## Ba2BiTaO6 in I4/m
PBE0 results
calculated band gap: 4.44 eV
expt.: Ba2BiTaO6 (R-3): band gap = 3.2 eV (film, 40 nm, optical absorption)

## SnSi3 in P3m1, +1.2% uniaxial strain along [1-100]
HSE06 results
remark: doubtful
calculated band gap: 0.45 eV

## Al3In5P7As in Cm, monoclinic
PBE0@PBE results
calculated band gap: 2.64 eV

## NaI in Fm-3m
GW (G0W0@LDA) results
calculated band gap: 5.63 eV
expt.: band gap = 5.9 eV (rock salt, mostly low-temperature values)

## ordered Sc0.75In0.25N in Pm-3m, cubic
GGA-PBE results
calculated band gap: 0.48 eV

## ordered Hf0.5Zr0.5O2 in Pc, monoclinic, -1.5% biaxial strain in the (001) plane
GW (G0W0@PBEsol) results
calculated band gap: 5.72 eV

## stannite CCdTS, +2.4% biaxial strain in the (001) plane, other dimensions held
r²SCAN results
calculated band gap: 0.17 eV
expt.: unstrained Cu2CdSnS4 (tetragonal, I-42m): band gap = 1.38 eV

## intermetallic HfV in Cmmm, orthorhombic, on the lattice of TaV
GGA-PBE results
calculated band gap: 0.00 eV

## intermetallic FeCo3 in Pmm2, orthorhombic, -1% biaxial strain in the (001) plane
rev-vdW-DF2 results
calculated band gap: 0.00 eV

## vanadium tungsten carbide (VWC2) in R-3m, rhombohedral, on the lattice of TaWC2
GGA-PBE results
calculated band gap: 0.00 eV

## KCsBrI in P4mm, tetragonal
HSE06@PBE results
calculated band gap: 4.95 eV

## intermetallic IrCo5 in Amm2, orthorhombic, at 6 GPa
vdW-DF results
calculated band gap: 0.00 eV

## Al6Se5S, 2D slab
rev-vdW-DF2 results
calculated band gap: 2.04 eV

## hexagonal lanthanum oxysulfide, -1.2% biaxial strain in the (11-20) plane
optB88-vdW results
calculated band gap: 2.97 eV

## scandium gallium aluminum oxide (Sc2GaAlO6) in P-6m2, hexagonal, +1.2% uniaxial strain along [11-20]
GGA-PBEsol results
calculated band gap: 3.18 eV

## copper gold oxide (CuAuO2) in R-3m, rhombohedral, at 6 GPa
GGA-PBEsol results
calculated band gap: 0.00 eV

## lead magnesium oxide (Pb3MgO4) in P4/mmm, tetragonal
GGA-PBE results
calculated band gap: 0.00 eV

## ordered Mg0.5Zn0.5O in P4/mmm, tetragonal
GW (G0W0@PBE) results
calculated band gap: 3.16 eV
expt.: Mg0.5Zn0.5O (alloy): band gap = 4.5 eV (film)

## Ni2GeO4F2 in Pnma
HSEsol results
calculated band gap: 2.07 eV

## ordered AlSb0.25As0.75 in P-43m, cubic
GW (G0W0@PBEsol) results
calculated band gap: 1.23 eV

## calcium lead copper oxide (CaPbCuO3) in Imm2, orthorhombic, at 2.5 GPa
GGA-PBEsol results
calculated band gap: 0.00 eV

## Ga5AlN6 in P31m, +2% uniaxial strain along [11-20]
HSE06@PBE results
calculated band gap: 3.19 eV

## ordered Si0.375Ge0.625 in P-43m, cubic, +1% biaxial strain in the (001) plane
GW (G0W0@PBE) results
calculated band gap: 0.68 eV

## indium(III) antimonide-IV in Cmcm, orthorhombic
r²SCAN+D3(BJ) results
calculated band gap: 0.00 eV
expt.: InSb (zincblende, F-43m): band gap = 0.17 eV (300 K)

## iridium platinum nickel silicide (IrPt2NiSi4) in Pm, monoclinic
LAK results
calculated band gap: 0.00 eV

## β-gallium(III) nitride, +3% biaxial strain in the (110) plane
HSE06@PBE results
calculated band gap: 2.45 eV
expt.: unstrained GaN (zincblende, F-43m): band gap = 3.3 eV (low temperature)

## cubic perovskite lithium barium fluoride, +4.5% shear strain between [110] and [001]
HSE06@PBE results
calculated band gap: 8.78 eV
expt.: unstrained LiBaF3 (Pm-3m): band gap = 9.8 eV

## ordered HgSe0.5Te0.5 in P3m1, trigonal
PBE0 results
remark: doubtful: the k-mesh, or the interpolation on it, may be too coarse
calculated band gap: 0.61 eV

## WNiSrBaO6 in F-43m, cubic, +1.6% uniaxial strain along [001]
HSE06 results
calculated band gap: 4.04 eV

## TiSi2O6 in C2, monoclinic, +2% biaxial strain in the (100) plane, other dimensions held
GGA-PBEsol results
calculated band gap: 4.19 eV

## SnGeSi2O8 in Immm, +2% uniaxial strain along [100], other dimensions held
r²SCAN results
calculated band gap: 3.03 eV

## ordered Hf0.5Zr0.5Si2 in Amm2, orthorhombic, on the lattice of HfTiSi4
GGA-PBE results
calculated band gap: 0.00 eV